crystal, symmetry, case, method, remark, result, measured
vysotskite (palladium(II) sulfide), -, "gap: own, wavelength: 365, period: 100, width: 30, height: 150", "r²SCAN, with independent particles", -, refractive index n of the film at 365 nm 2.49; film extinction coefficient at 365 nm 2.43, -
wurtzite magnesium telluride, #186, -, "Meep, on r²SCAN+rVV10 with the gap of HSE06", -, wire-grid extinction ratio (ER) at λ = 193 nm 24.8 dB; wire-grid polarizer transmittance at 193 nm 30 %, -
CsSn6Te8, Immm, (110) surface, r²SCAN+rVV10, -, workfunction 4.0 eV, -
tetragonal SnLa4Se3, #139, -, r2SCAN, -, E_form -1.9 eV atom⁻¹, -
Mg2C3, C2/m, -, r2SCAN, -, total magnetic moment per atom 0.0 μ_B/atom, -
calcium magnesium metasilicate diopside, -, -, r2SCAN, -, ε_inf 2.85; lowest Γ-point optical vibrational wavenumber 114 cm^-1; maximum phonon frequency ω_max at Γ (with NAC) 1136 cm^-1, -
ZnInAlTe4, I-4, -, r2SCAN, -, theoretical density 5.17 g cm⁻³; formation energy with respect to competing phases -2 meV/atom; cohesive energy 2.90 eV atom⁻¹, -
trigonal Hf6ON2, #162, -, r2SCAN, -, E_form -1.6 eV atom⁻¹, -
tetragonal KCsTe, #129, -, "AMSET without the carriers' screening of phonons (r²SCAN's bands fitted to HSE06's, with spin-orbit coupling)", -, "relative contribution of polar optical phonons to hole scattering in the pure crystal at 600 K 98 %; AMSET p-type PF_best/PF_worst at 600 K and the optimal doping for the best axis 11.3; p-type PF_max (AMSET, best axis, 600 K) 1.3 μW/(cm K²); p-type conductivity at p = 10¹⁹ cm⁻³ and 600 K (AMSET) 2 S/cm; hole mobility at p = 10¹⁹ cm⁻³ and 600 K (AMSET) 1 cm²/Vs", -
monoclinic BaSe2S, #4, "temperature: 900, bands: hse06, carriers: electrons, doping: 19", "strained cells' levels (r²SCAN, without spin-orbit coupling)", -, electron deformation potential 0.7 eV, -
rhombohedral Sc3SbTe2, #166, spin-orbit: if heavy, "the bands' velocities (r²SCAN, with PBEsol's spin-orbit correction)", -, r2SCAN plasma frequency 3.17 eV, -
monoclinic ZrSc5N6, #12, (10-1) face, r2SCAN, -, workfunction 2.4 eV, -
cubic OsV, #221, (110) face, r2SCAN, -, surface energy 2.9 J/m2, -
Li2Tl2GeTe4, Ibam, -, r²SCAN+rVV10, -, modulus of rigidity 9 GPa; Young's modulus 22 GPa, -
MgBeS2, I-42d, -, "r²SCAN, harmonic", -, "r2SCAN frequency of the lowest optical mode at Γ (negative values denote imaginary frequencies) 156 cm^-1; highest q = 0 phonon frequency from the analytic part of the r2SCAN dynamical matrix 538 cm^-1; lowest wavenumber of the cell-doubling phonons calculated with r2SCAN (negative if imaginary) 104 cm^-1; largest imaginary phonon frequency (r2SCAN, given as negative, 0 if none) 0 cm^-1; r²SCAN maximum phonon frequency ω_max 590 cm^-1; average phonon frequency ⟨ω⟩ calculated with r2SCAN 316 cm^-1", -
LiPd6In8, R-3, (0001) surface, r2SCAN, -, workfunction 4.2 eV, -
NbVCo, Cmcm, -, r2SCAN, -, bulk modulus B0 202 GPa, -
CuRuO4, Cmmm, -, r2SCAN, -, plasma energy (minimum over polarisation directions) 1.90 eV; ratio of the two largest principal plasma energies (smaller/larger) 0.74; flat-surface solar absorptance 47 %; luminous transmittance in daylight (10 nm film) 33 %; plasmonic FOM (−Re ε/Im ε) at 633 nm 0.00; reflectance at 633 nm 47 %, -
NbRu, P4/mmm, -, r2SCAN, -, cell volume per atom 16 Å³/atom, volume = 15.88 Å³/atom (diffraction)
rhombohedral bismuth(III) telluride, -, (0001) face, r2SCAN, -, surface energy 0.0 J/m2, -
orthorhombic W2TiGe6, #21, (201) face, r2SCAN, -, surface energy 1.2 J/m2, -
tetragonal Tl4LiF5, #87, -, r²SCAN+rVV10, -, total magnetic moment per atom 0.0 μ_B/atom, -
tetragonal Cu2CaRaO4, #123, -, r²SCAN+U, -, E_form -1.9 eV atom⁻¹, -
Ca2PdZn2, Immm, -, r2SCAN, -, total magnetic moment per atom 0.0 μ_B/atom, -
tetragonal Mn5Sr5O13, #83, -, r²SCAN+U, -, E_form -2.6 eV atom⁻¹, -
MgAuIn, F-43m, -, r2SCAN, -, transport spin polarisation Pt (negative for minority spin) 0.00 %; min. plasma freq. over all directions 7.66 eV; largest plasma energy ħω_p along any direction 7.66 eV; ρλ product 10.0 10⁻¹⁶ Ω m²; ρλ figure of merit along the optimum axis 10.0 10⁻¹⁶ Ω m²; resistivity scaling figure of merit ρ0 × λ (worst axis) 10.0 10⁻¹⁶ Ω m², -
CaZrN2, R-3m, -, HSE06, -, calculated direct gap Eg^dir 2.13 eV; calculated band gap in the presence of spin-orbit coupling 1.38 eV; theoretical density 5.02 g cm⁻³; formation energy with respect to competing phases -152 meV/atom, -
hexagonal AlZn3Sr2, #187, -, r2SCAN, -, calculated band gap 0.0 eV, -
SnGeSe2, Pm, -, r²SCAN+rVV10, -, bulk modulus B0 38 GPa, -
Zn2Ge2AsP3, C2, -, "strained cells' levels (r²SCAN, without spin-orbit coupling)", -, electron deformation potential 3.4 eV, -
Co2CuGe2, Pmma, -, "r²SCAN, for the best-conducting or the mean polarisation", above a zero of ε1 at 2.27 eV that is too damped to count, lowest plasmon excitation energy (polarization-averaged or polarized along the best-conducting direction) 18.48 eV, -
wurtzite gallium(III) phosphide, #186, -, QSGW with the vertex, -, vertex-corrected QSGW band gap 2.41 eV; Eg^dir (QSGW + vertex) 2.41 eV, "GaP (P63mc): band gap = 2.19 eV (nanostructure, film, 10 K, photoluminescence excitation)"